TiPt8 (I4/mmm): theory against experiment

Lattice constant a: calculated: DFT (PBE) 8.409 Å; DFT (PBEsol) 8.296 Å; DFT (r2SCAN) 8.351 Å | experiment: 8.312 Å (diffraction)
Lattice constant c: calculated: DFT (PBE) 3.942 Å; DFT (PBEsol) 3.892 Å; DFT (r2SCAN) 3.912 Å | experiment: 3.897 Å (diffraction)
Volume: calculated: r²SCAN-L 15.52 Å³/atom; DFT (PBEsol) 14.89 Å³/atom; MEAM (force field) 15.16 Å³/atom; hybrid DFT (HSE06) 15 Å³/atom; r²SCAN+SOC 15.14 Å³/atom; SevenNet-0 (machine-learned potential) 15.54 Å³/atom; PET-MAD-S 1.6 (machine-learned potential) 15.23 Å³/atom; DFT (PBE) 15.48 Å³/atom; CHGNet 0.3.0 (machine-learned potential) 15.56 Å³/atom; PET-OMAD-S (machine-learned potential) 14.87 Å³/atom; EAM (force field) 15.23 Å³/atom; DFT (r2SCAN) 15.15 Å³/atom; optB88-vdW 15.57 Å³/atom; GFN1-xTB (tight binding) 16.83 Å³/atom | experiment: 14.96 Å³/atom (diffraction)